crystal; space group; case; observed; method; remark; result
AgAsO2; P4mm; at 1.5 gigapascals; -; PBEsol; without LO-TO splitting; maximum zone-center phonon frequency (no LO-TO splitting) 387 cm^-1
CaMnBi2; I-4m2; uniaxially strained by +4.5% along [100]; unstrained CaMnBi2 (P4/nmm): volume = 28.05 Å³/atom (diffraction); PET-OMat-S (machine-learned potential); -; volume per atom 28 Å3/atom
PbBi2ZrO6; R3; -; -; MACE-MPA-0+D3(BJ) (machine-learned potential); -; bulk elastic modulus 75 GPa
hcp Co; P63/mmc; +0.8% biaxial strain in the (0001) plane; -; PET-OMat-S (machine-learned potential); -; lowest optical phonon frequency at Γ (imaginary shown as negative) 151.3 cm^-1